## AsBeNa (P4/nmm)
r²SCAN results
volume: 17.2 Å³/atom
experiment: AsBeNa (P63/mmc): volume = 18.85 Å³/atom (diffraction)

## Br2CdI2Pb (C2/m)
N12 results
electron effective mass: 0.38 m_e

## Ag2S5Sr2Th (C2/m)
rev-vdW-DF2 results
electron effective mass: 0.56 m_e

## GaMgS4Sc (Imma)
DD-RSH-CAM results
theoretical band gap: 1.79 eV

## GaInSb6Y4 (Cm)
GGA-PBEsol results
formation energy: -0.50 eV/atom

## ZrTiN2 (C2/m)
HISS results
volume: 10.5 Å³/atom

## As2Cr (C2/m), [001] axis strained uniaxially by +4.5%
PET-OMat-S (machine-learned potential) results
volume: 15.8 Å³/atom

## HfO6SnZn2 (P21/c)
r²SCAN results
volume: 11.1 Å³/atom

## AlN2Y (P3m1), +3% strain along the [1-100] axis, no transverse cell relaxation
PET-OMat-S (machine-learned potential) results
energy relative to the unstrained cell: 7.184 meV/atom
uniaxial stress, positive in tension: 5.157 GPa

## KPrS2 (R-3m)
HSE06 results
remark: doubtful
theoretical band gap: 2.54 eV

## HfSe3TeZr (P3m1)
rev-vdW-DF2 results
lowest optical phonon at the zone centre (negative if imaginary): 27.98 cm⁻¹

## Al2C2Nb (R-3m)
HSE06 results
theoretical band gap: 0.00 eV

## As2PSb3Y6 (C2/m)
HSE12 results
volume: 26.7 Å³/atom

## La2MoO6Y (P1)
HISS results
remark: not the ground state
magnetic moment: 0.30 μB/atom

## Ag2BeGeS4 (I-4), shear strain of +3.38% between the [110] and [001] directions
r2SCAN+D3(BJ)-ATM results
theoretical band gap: 1.95 eV

## ordered ZnS0.25Te0.75 (P3m1)
PET-MAD-S 1.6 (machine-learned potential) results
volume: 26.2 Å³/atom

## AlIn3NP3 (Cm)
PBE0 results
energy of mixing from In4NP3 and Al4NP3 in the Cm structure: -35.43 meV/atom

## Al3AsInP3 (P3m1), lattice parameters set to InAl3P3Sb values
HSE06 results
remark: without LO-TO splitting
highest zone-center phonon: 429 cm-1

## tetragonal YOF (P4/nmm), +1.5% shear strain between [110] and [001]
GGA-PBEsol results
remark: doubtful: the differences between the cells may be largely numerical noise or rounding
static dielectric constant: 14.8

## NbCuNi6 (Cmmm), -1% biaxial strain in the (001) plane
PET-OMAD-S (machine-learned potential) results
remark: without LO-TO splitting
highest zone-center phonon: 286 cm-1

## AlCu2GaTe4 (I-4)
r²SCAN results
volume: 27.4 Å³/atom

## IO6ScSn (P312), +2.4% biaxial strain parallel to (0001), zero out-of-plane strain
TASK results
theoretical band gap: 1.98 eV

## S3SeVW (P3m1)
GGA-PBEsol results
remark: doubtful: it includes the strain energy of another functional's geometry
formation energy: -0.88 eV/atom

## Au2CS3 (P21/m)
vdW-DF2 results
remark: doubtful: it relaxed to a cell whose proportions differ from the given one's by over 8%
theoretical smallest direct gap: 1.038 eV

## Cs3CuF6 (P-1), at 4 GPa
r²SCAN results
remark: without LO-TO splitting
highest zone-center phonon: 532 cm-1

## MoN5Ta2W2 (P3m1), [0001] axis strained uniaxially by +1.6%
HSE06 results
volume: 10.3 Å³/atom

## CdSiF6 (Fm-3m), at 16 GPa
WC results
volume: 13.2 Å³/atom

## S2Zr (C2/m)
evGW0@PBEsol results
theoretical band gap: 1.82 eV
experiment: S2Zr (phase not stated): band gap = 1.7 eV (bulk)

## Cr4Pd (Fmmm)
HSEsol results
theoretical band gap: 0.00 eV

## Co3TiZn2 (P4/mmm)
GGA-PBEsol results
volume: 11.7 Å³/atom

## CuPt5Zn2 (I4/mmm)
r2SCAN+SOC results
formation energy: -0.36 eV/atom

## LaCoNiAs2 (I-4m2), -1% uniaxial strain along [001]
r²SCAN results
remark: doubtful: it relaxed to a cell whose proportions differ from the given one's by over 8%
lowest optical phonon at the zone centre (negative if imaginary): 107.4 cm⁻¹